Calculated properties

With r2SCAN, we obtain for BiVO4 (Pbcn) an atomic volume of 13.3 A^3/atom. As measured, it has a volume of 13.51 Å³/atom (diffraction).